Crystal, Symmetry, Theory, Remark, Volume [Å³/atom], measured
AuI, P42/ncm, vdW-DF3-opt2, -, 31.7, volume 32.48 Å³/atom (diffraction)
rocksalt AsTm, -, revTPSS, -, 23.0, volume 23.28 Å³/atom (diffraction)
m-Li2O3Zr, -, DFT (LDA), -, 9.6, -
Magnéli phase O9V5, -, r2SCAN0, -, 10.0, volume 10.00 Å³/atom (diffraction)
cubic Ba2NiO6W, Fm-3m, r2SCANh, -, 13.1, volume 13.12 Å³/atom (diffraction)
η-AuSn4, Ccce, OFR2, -, 24.8, AuSn4 (Aea2): volume 24.84 Å³/atom (diffraction)
stannite CdCu2Se4Sn, -, BLYP, -, 27.1, volume 24.26 Å³/atom (diffraction)
RbBO2, R-3c, "PET-OMATPES (a learned potential that was trained on r2SCAN), at its own relaxed structure and not DFT's", -, 16.1, "volume 16.12 Å³/atom (293 K, diffraction)"
Nd3Ga3Ge2O10S3, P-62c, BEEF-vdW, -, 16.0, -
tetragonal CeC2, I4/mmm, vdW-DF-cx, -, 14.5, volume 16.21 Å³/atom (diffraction)
face-centered tetragonal In, -, PBE+D3, -, 26.0, volume 26.14 Å³/atom (diffraction)
tetragonal CoCu2S4Sn, I-42m, MS2, -, 19.6, volume 19.63 Å³/atom (diffraction)
orthorhombic O21Se6Sr4V2, Fdd2, r2SCAN0, -, 14.9, "volume 14.90 Å³/atom (296 K, diffraction)"
mixed-valence perovskite AuCsI3, -, r2SCAN-L, -, 42.8, "volume 41.49 Å³/atom (297 K, diffraction)"
413 MAX phase AlN3Ti4, -, OFR2, -, 11.1, volume 11.33 Å³/atom (diffraction)
cubic Cr2HgS4, Fd-3m, DFT (r2SCAN), -, 19.5, -
cubic Laves phase LaAl2, Fd-3m, rVV10, -, 22.6, -
MoSi2-type Hf2Cu, I4/mmm, MS2, -, 18.0, volume 18.64 Å³/atom (diffraction)
rocksalt CaS, -, DFT (r2SCAN), -, 23.1, volume 23.03 Å³/atom (diffraction)
wulfenite (MoO4Pb), I4_1/a, B3LYP, -, 15.7, volume 14.88 Å³/atom (diffraction)
cubic O3Y2, -, PBE+D3, -, 14.9, volume 14.91 Å³/atom (diffraction)
hcp Cd, -, HSE06+D3, -, 20.5, volume 21.59 Å³/atom (diffraction)
Ni2TiSn, Fm-3m, RPBE, -, 14.7, volume 14.11 Å³/atom (diffraction)
monoclinic Li2O6TeW, P2_1/c, hybrid DFT (HSE06), -, 12.2, "volume 12.21 Å³/atom (293 K, diffraction)"
stibnite Sb2S3, Pnma, optB86b-vdW, -, 24.3, volume 24.30 Å³/atom (diffraction)
rocksalt CaTe, -, PBE0, -, 32.5, volume 31.93 Å³/atom (diffraction)
triclinic S11Ta2Tl4, P-1, BEEF-vdW, -, 29.4, volume 25.74 Å³/atom (diffraction)
orthorhombic Cs2HgSe2, Pbam, DFT (PBEsol), -, 39.7, "volume 39.83 Å³/atom (100 K, diffraction)"
Heusler Co2SnTi, Fm-3m, optB88-vdW, -, 14.0, volume 14.02 Å³/atom (diffraction)
rhombohedral S, R-3, AM05, it relaxed far from the starting structure, 108.7, volume 24.10 Å³/atom (diffraction)
cubic CeIr2, Fd-3m, HSEsol, -, 18.1, -
La4Cu6MnS10, P-1, DFT (PBEsol), -, 18.5, volume 19.36 Å³/atom (diffraction)